Simulation summary

Cu2HgSnSeTe3 (Cm) by r²SCAN => formation enthalpy -0.22 eV per atom
InAl2 (P-3m1), -3% biaxial strain in the (0001) plane, other dimensions held by WC (remark: without LO-TO splitting) => maximum zone-center phonon frequency (no LO-TO splitting) 274 cm⁻¹
PbOsF6 (R-3) by HSE => atomic volume 13.9 Å3/atom
RaSrSTe (R3m) by r²SCAN+rVV10 => electron band mass 0.41 m_0
ordered InP0.25Sb0.75 (R3m) by PET-OMat-S (machine-learned potential) => atomic volume 33.9 Å3/atom
Sn3Sc2Se6 (P-31m) by GGA-PBEsol => atomic volume 26.8 Å3/atom
RbKLiSb (P-6m2) by revTPSS (remark: doubtful: it includes the strain energy of another functional's geometry) => formation enthalpy -0.46 eV per atom
C5H10N2O6 (P21), at 6 GPa by r²SCAN+D3(BJ) => a-axis length 5.833 Å, unit-cell edge length b 6.456 Å, lattice parameter c 8.785 Å, theoretical density 1.954 g/cm^3, mean nearest-neighbour (NN) spacing 1.089 Å, shortest bond length from O to its first coordination sphere 0.999 Å; vs experimental value: C5H10N2O6 (P21): a = 6.641, b = 6.916, c = 9.05 Å (80 K, X-ray diffraction, on the paper's own axes)
HfTiTa2Si4 (Pmmm) by HSE => calculated E_gap 0.00 eV
Sc2MnGa (P4/mmm) by MS-B86bl => net magnetization 0.72 Bohr magnetons per atom
TaTiCo3Cu (R3m), +0.8% uniaxial strain along [0001] by MACE-MPA-0 (machine-learned potential) => strain energy 0.575 meV atom⁻¹, axial stress under uniaxial loading (tensile positive) 1.802 GPa
Ti2Ta2CoAl7 (Imm2), -1% biaxial strain in the (001) plane by GGA-PBEsol => density of states within about 0.4 eV of the Fermi energy 0.589 states/eV per atom, spin polarisation near the Fermi level -1.89 %, largest on-site spin moment 0.432 μB, strain energy 2.424 meV atom⁻¹, average of the two in-plane principal stresses (tension taken as positive) -2.547 GPa
MgSnO3 (P4mm) by GW (G0W0 from PBE) => calculated direct band gap 2.781 eV
CaPb2S3 (P-3m1) by DFT-LDA => electron band mass 0.21 m_0
ordered Zr0.5Ti0.5Se2 (P2/m), -2% uniaxial strain along [010] by vdW-DF3-opt2 => calculated E_gap 0.00 eV
Hf3VFe8 (R3m) by PET-OMat-S (machine-learned potential) => C44 62.64 GPa, Poisson's ratio (Voigt–Reuss–Hill average) 0.274, longitudinal sound speed in the polycrystalline material 4.564 km/s, transverse acoustic velocity v_T in polycrystalline form 2.548 km/s, θ_D from elastic constants 354.2 K